First-principles data

Crystal  Symmetry  Case  lab value  Method  Remark  Result
Mg$_{2}$Rh$_{3}$In  No. 123  -  -  DFT (PBEsol)  -  formation energy from the elements -0.44 eV/atom
Sr2FeO3  Immm  (010) surface, 7.6 Å film  -  r2SCAN meta-GGA  -  ionisation energy 2.18 eV
cotunnite-type MnF$_{2}$  -  neutral vacancy on the Mn sublattice, 24-atom supercell  -  r2SCAN meta-GGA  not the ground state  net spin magnetic moment per cell 33 Bohr magnetons; largest on-site spin moment 4.384 Bohr magnetons
double perovskite Sc$_{2}$MnNiO$_{6}$  -  neutral vacancy on the O sublattice (site 2 of 3), 40-atom cell, chemical potentials of the pure elements  -  HSE06 hybrid DFT  not the ground state; doubtful: it includes the strain energy of another functional's geometry  ΔE$_{f}$ 3.70 eV
AgBS$_{2}$  No. 15  (001)-oriented surface, 9.2 Å slab  -  HSE06 hybrid DFT  -  calculated lowest direct bandgap 3.301 eV
Nb$_{3}$Te$_{4}$  No. 176  -  -  DFT-LDA  -  electronic density of states near the Fermi level (within about 0.4 eV) 0.488 states/eV per atom
Ti$_{10}$Ga$_{6}$C  No. 162  Zn replacing Ga, 1 of 18 replaced  -  HSE06 hybrid DFT  -  substitution energy 1.18 eV
1T'-MoTe$_{2}$  -  -  formation enthalpy -84 kJ/mol (powder, 298.15 K, quoted from O'Hare and Hope)  r2SCAN+SOC  doubtful: it includes the strain energy of another functional's geometry  formation energy from the elements -0.28 eV/atom
CdAs2  I4122  Pb substituting for As, 1 in 16  -  r2SCAN meta-GGA  -  net spin magnetic moment per cell 0.926 Bohr magnetons; largest on-site spin moment 0.154 Bohr magnetons
MgCr$_{5}$Te$_{6}$Se$_{2}$  No. 160  -  -  HSE06 hybrid DFT  -  largest on-site spin moment 3.916 Bohr magnetons
CaCu$_{4}$Si$_{3}$  No. 123  Bi replacing Si (5-fold site), 1 of 12 replaced  -  vdW-DF2  -  electronic density of states near the Fermi level (within about 0.4 eV) 0.341 states/eV per atom
BaPd$_{4}$SnP$_{2}$  No. 123  neutral vacancy on the P sublattice, 32-atom supercell  -  r2SCAN+SOC  -  electronic density of states near the Fermi level (within about 0.4 eV) 0.523 states/eV per atom
orthorhombic Cd$_{2}$SnO$_{4}$  -  Y replacing Cd, 1 of 8 replaced  -  HSE06 hybrid DFT  -  calculated maximum gap around the Fermi energy 1.949 eV; calculated energy gap between occupied and unoccupied states 0.000 eV
SbSe$_{11}$Cl$_{6}$  No. 1  dopant pair: middle  -  rVV10  -  defect pairing energy (negative when pairing is favourable) -0.011 eV
ScMnRuSi$_{2}$  No. 119  (100)-oriented surface, 7.7 Å slab  -  HSE06 hybrid DFT  -  vacuum work function 4.32 eV
MoCr  Pm-3m  (110) surface, 10.5 Å film  -  HSE06 hybrid DFT  -  electronic density of states near the Fermi level (within about 0.2 eV) 0.563 states/eV per atom
rhombohedral YOCl  -  Te replacing Cl, 1 of 8 replaced  -  HSE06+D3(BJ)  -  calculated maximum gap around the Fermi energy 2.762 eV; calculated energy gap between occupied and unoccupied states 0.000 eV; net spin magnetic moment per cell 1 Bohr magnetons
PbSi$_{2}$C$_{3}$  No. 156  -  -  HSE06 hybrid DFT  -  calculated maximum gap around the Fermi energy 0.746 eV; calculated energy gap between occupied and unoccupied states 0.746 eV
Hf$_{6}$AgSb$_{2}$  No. 189  -  -  SevenNet-l3i5 (machine-learned potential)  -  lowest q = 0 optical phonon frequency ν$_{opt}$ (minus sign if imaginary) 52.28 cm-1
ZrVO$_{4}$  No. 12  neutral vacancy on the Zr sublattice, 36-atom cell, chemical potentials of the pure elements  -  DFT (PBEsol)  doubtful: two programs disagree under PBEsol  ΔE$_{f}$ 6.77 eV
rhombohedral LaGaO3  R-3c  P substituting for O, 16.7% P  undoped LaGaO3 (orthorhombic perovskite, Pnma): band gap 4.4 eV  LDA+SOC  doubtful: the moment doesn't fit the electron count, so bands are partly filled on this k-mesh  calculated maximum gap around the Fermi energy 1.220 eV; calculated energy gap between occupied and unoccupied states 0.000 eV
Ga3NPSb  P3m1  -  -  PET-MAD-S 1.6 (machine-learned potential)  -  K$_{0}$ 76 GPa
Sc$_{3}$Zn$_{8}$Al  No. 160  Sn replacing Al, 1 of 4 replaced  -  DFT (PBEsol)  -  substitution energy 0.14 eV
AuIn$_{3}$SnSb  No. 25  Zn replacing Sn, 1 of 4 replaced  -  MACE-MPA-0 (machine-learned potential)  doubtful: it relaxed to a cell whose proportions differ from the given one's by over 8%  substitution energy -0.07 eV